First-principles data

We ran GGA-PBEsol on Mg4MnO5 (I4/mmm, tetragonal) ((001) plane strained biaxially by -2%) and found that its a is 2.935 Å, its unit-cell parameter c is 21.75 Å, its mass density is 4.117 g/cm^3, its ⟨d_NN⟩ is 2.075 Å, its shortest Mn–neighbor distance in the first coordination shell is 2.075 Å and its longest Mn bond length in the first coordination shell is 2.258 Å.
When LaN2OTa (Fmmm, orthorhombic) (uniaxial strain ε = +2% along [010]) is calculated with r²SCAN, the a is 7.886 Å, the lattice parameter b is 8.193 Å, the unit-cell parameter c is 8.231 Å, the mass density is 9.090 g/cm^3, the ⟨d_NN⟩ is 2.151 Å and the shortest Ta–neighbor distance in the first coordination shell is 2.031 Å.
When AuTe2Tl (I-4m2, tetragonal) ((001) plane strained biaxially by -2.25%) is calculated with GGA-PBEsol, the a is 3.668 Å, the unit-cell parameter c is 16.67 Å, the mass density is 9.721 g/cm^3, the ⟨d_NN⟩ is 2.864 Å, the shortest Au–neighbor distance in the first coordination shell is 2.683 Å and the longest Au bond length in the first coordination shell is 2.683 Å.
We ran GGA-PBEsol on GaP4Sb3 (Cm, monoclinic) (remark: doubtful) and found that its a is 13.46 Å.
When O5SnW (Cc, monoclinic) is calculated with r²SCAN, the a is 13.04 Å, the lattice parameter b is 4.850 Å, the unit-cell parameter c is 5.526 Å, the mass density is 7.538 g/cm^3, the angle β between the conventional lattice vectors a and c is 105.3 ° and the shortest Sn–neighbor distance in the first coordination shell is 1.940 Å.
When 413 MAX phase AlN3Ti4 is calculated with GGA-PBEsol, the a is 2.964 Å, the unit-cell parameter c is 23.24 Å, the mass density is 4.891 g/cm^3, the ⟨d_NN⟩ is 2.164 Å, the shortest Al–neighbor distance in the first coordination shell is 2.813 Å and the longest Al bond length in the first coordination shell is 2.964 Å. Experiment gives it a = 2.99, c = 23.37 Å and a density of 4.76 g/cm³ (hexagonal, calculated from lattice parameters).
We ran PBE+D3(BJ) on MoReS3Se (P3m1, trigonal) and found that its a is 3.135 Å, its unit-cell parameter c is 12.35 Å, its mass density is 7.224 g/cm^3, its ⟨d_NN⟩ is 2.418 Å, its shortest Mo–neighbor distance in the first coordination shell is 2.397 Å and its longest Mo bond length in the first coordination shell is 2.399 Å.
We ran GGA-PBEsol on alpha-Ga4GeO8 ((010) plane strained biaxially by +1%) and found that its a is 12.37 Å, its lattice parameter b is 2.997 Å, its unit-cell parameter c is 9.503 Å, its mass density is 5.516 g/cm^3, its ⟨d_NN⟩ is 1.864 Å and its shortest Ga–neighbor distance in the first coordination shell is 1.828 Å. When Ga4GeO8 (C2/m) is measured, a = 12.169, b = 3.005, c = 9.414 Å (diffraction, on the paper's own axes).
We ran GGA-PBE on Cl2F4K2Re (P4/mmm, tetragonal) (at 4.5 gigapascals) and found that its a is 4.176 Å, its unit-cell parameter c is 9.400 Å, its mass density is 4.167 g/cm^3, its ⟨d_NN⟩ is 2.427 Å, its shortest Cl–neighbor distance in the first coordination shell is 2.953 Å and its longest Cl bond length in the first coordination shell is 2.964 Å.
When ordered Ta0.5Nb0.5N (Pmm2, orthorhombic) ((010) plane strained biaxially by +1%) is calculated with GGA-PBE, the a is 2.920 Å, the lattice parameter b is 2.941 Å, the unit-cell parameter c is 5.171 Å, the mass density is 11.29 g/cm^3, the ⟨d_NN⟩ is 2.242 Å and the shortest Nb–neighbor distance in the first coordination shell is 2.250 Å.
When Sn3GeO4 (C2/m) (at 1.5 GPa) is calculated with rev-vdW-DF2, the a is 23.52 Å, the lattice parameter b is 4.502 Å, the unit-cell parameter c is 5.124 Å, the mass density is 6.168 g/cm^3, the ⟨d_NN⟩ is 2.076 Å and the shortest Ge–neighbor distance in the first coordination shell is 1.915 Å.
When HfTi3Si8 (C222) (-1% biaxial strain in the (001) plane) is calculated with GGA-PBEsol, the a is 8.201 Å, the lattice parameter b is 8.532 Å, the unit-cell parameter c is 4.850 Å, the mass density is 5.351 g/cm^3, the ⟨d_NN⟩ is 2.525 Å and the shortest Hf–neighbor distance in the first coordination shell is 2.610 Å.
When an isolated sheet of Se8SnTi3 is calculated with GGA-PBEsol, the a is 7.174 Å, the ⟨d_NN⟩ is 2.562 Å, the separation of the outermost nuclei along the surface normal is 3.121 Å, the shortest Ti–neighbor distance in the first coordination shell is 2.550 Å and the longest Ti bond length in the first coordination shell is 2.556 Å.
When KMnP (P4/nmm) (at 2 GPa) is calculated with GGA-PBE (remark: not the ground state), the a is 3.747 Å, the unit-cell parameter c is 9.855 Å, the mass density is 3.001 g/cm^3, the ⟨d_NN⟩ is 2.585 Å, the shortest K–neighbor distance in the first coordination shell is 3.207 Å and the longest K bond length in the first coordination shell is 3.747 Å. When KMnP (P4/nmm) at ambient pressure is measured, a = 4.235 Å (powder, 12 K, neutron diffraction).
When BFeMnO4 (Pnma, orthorhombic) is calculated with PBE+U, the a is 9.654 Å, the lattice parameter b is 3.196 Å and the unit-cell parameter c is 9.541 Å.
When wurtzite zinc sulfide (P63mc, hexagonal) (uniaxial strain ε = +2.25% along [0001]) is calculated with GGA-PBEsol, the a is 3.763 Å, the unit-cell parameter c is 6.351 Å, the mass density is 4.154 g/cm^3, the ⟨d_NN⟩ is 2.326 Å, the shortest Zn–neighbor distance in the first coordination shell is 2.326 Å and the longest Zn bond length in the first coordination shell is 2.346 Å. Experiment gives unstrained ZnS (hexagonal, P63mc) a = 3.823, c = 6.261 Å (299 K). Experiment gives unstrained ZnS (wurtzite 2H, P63mc) a density of 4.09 g/cm³ (X-ray density).